Calculated properties

## SnGe2C3 (Imm2), (010) face, H-passivated thin film, t = 10.0 Å
DFT (PBE) results
electron affinity χ: 2.3 eV

## MgCdTe2 (I-42d), (110) face, film thickness 9.1 Å
HSE06@PBE results
electron affinity χ: 3.3 eV

## Ti2Cl3Br3, nanosheet
DFT (PBE) results
remark: doubtful
electron affinity χ: 5.1 eV

## hexagonal GaTe, nanosheet, 2 ML
HSE06@PBE results
electron affinity χ: 3.9 eV

## anatase TiO2 (I4_1/amd), (100) face, film thickness 7.5 Å
HSEsol results
electron affinity χ: 4.5 eV
experimental value: TiO2 (anatase, I41/amd): electron affinity 4.2 eV

## orthorhombic GeSe, nanosheet, 3 ML
rev-vdW-DF2 results
electron affinity χ: 3.8 eV
experimental value: GeSe (Pnma): electron affinity 4.27 eV (ionisation energy less the band gap)

## Hg3S2Te (P3m1), (11-20) surface, 6.6 Å film
DFT (r2SCAN) results
electron affinity χ: 4.5 eV

## Ga5PAs2Sb2 (R3m), (11-20) face, film thickness 8.2 Å
DFT (PBE) results
electron affinity χ: 4.0 eV

## Pb2SnS2Se (P3m1), (11-20) face, film thickness 8.5 Å
DFT (PBE) results
electron affinity χ: 3.4 eV

## RbNaTiF6 (F-43m), (110) face, film thickness 12.0 Å
DFT (r2SCAN) results
electron affinity χ: 4.0 eV

## cuprite (Cu2O), (111) face, film thickness 9.8 Å
DFT (PBE) results
electron affinity χ: 4.2 eV
experimental value: Cu2O (cuprite, Pn-3m): electron affinity 3.3 eV (approximate)

## Al6C3SeS2, (10-10)-oriented slab, thickness ≈ 10 Å, indexed as {11-20} in the underlying hexagonal cell, In substituted for the outermost Al
DFT (PBEsol) results
electron affinity χ: 3.7 eV

## In3PAs2 (C222_1), (110) face, film thickness 11.4 Å
DFT (PBEsol) results
electron affinity χ: 4.0 eV

## Hf4TiS10 (C2/m), sheet, 2 layers
DFT (LDA) results
electron affinity χ: 5.9 eV

## MgZnSSe (P3m1), (11-20) face, film thickness 7.9 Å
PBE0@PBE results
electron affinity χ: 2.8 eV

## Ga2AlPAs2 (I-4m2), (100) face, film thickness 5.9 Å
DFT (PBE) results
electron affinity χ: 5.0 eV

## Ga4TeSe2S (P2/m), sheet, 1 layer
PBE0@PBE results
remark: doubtful
electron affinity χ: 3.5 eV

## CuBiS2 (Pnma), (100) surface, 9.2 Å film
DFT (PBEsol) results
electron affinity χ: 4.0 eV

## ilmenite NiTiO3 (R-3), (0001) face, film thickness 9.2 Å
DFT (PBE) results
electron affinity χ: 4.8 eV

## Zn2STe (R3m), (11-20) face, film thickness 6.1 Å
HSE06@PBE results
electron affinity χ: 3.5 eV

## Nb2S5 (C2), (100) face, film thickness 15.6 Å
HSE06+D3(BJ) results
electron affinity χ: 5.6 eV

## PbSnI6 (R3), nanosheet, thickness 1 layer
HSE03 results
electron affinity χ: 5.3 eV

## Te2GeO6 (P21/c), (010) surface, 13.8 Å film
PW91 results
electron affinity χ: 4.3 eV

## In2S2Se (C2), (100) face, film thickness 9.9 Å
DFT (PBE) results
electron affinity χ: 5.0 eV

## SiO2 (Pna2_1), (010) face, film thickness 7.0 Å
DFT (PBEsol) results
electron affinity χ: 4.4 eV
experimental value: SiO2 (amorphous): electron affinity 0.9 eV (298 K)

## YAlO3 (R-3c), (11-20) face, film thickness 10.5 Å
DFT (r2SCAN) results
electron affinity χ: 2.1 eV

## Mg3H2Cl4, (100)-oriented slab, roughly 7 angstroms thick, using the ordered phase's crystallographic axes, outermost chlorine atoms replaced by fluorine
PBE+D3(BJ) results
electron affinity χ: 2.0 eV

## zinc blende GaP, (110) face, film thickness 15.4 Å
HSE06@PBE results
electron affinity χ: 4.0 eV
experimental value: electron affinity 3.45 eV (single crystal, (110) face, cleaved surface, approximate preliminary value, photoemission)

## Bi2InSbTe6, neutral tellurium-site vacancy (VTe) (next to 1 Bi and 2 Sb) in a sheet, 20 atoms/cell
DFT (PBE) results
remark: doubtful
electron affinity χ: 4.4 eV

## SnGeSb2Se2Te3 (Cm), (010) face, film thickness 11.8 Å
rSCAN results
electron affinity χ: 4.0 eV

## Ga2NAs, (11-20) film, about 7 Å thick (on the ordered crystal's own axes), with P for the outermost As
DFT (LDA) results
electron affinity χ: 4.7 eV

## InAlPAs (R3m), (11-20) face, film thickness 4.0 Å
hybrid DFT (HSE06) results
electron affinity χ: 3.4 eV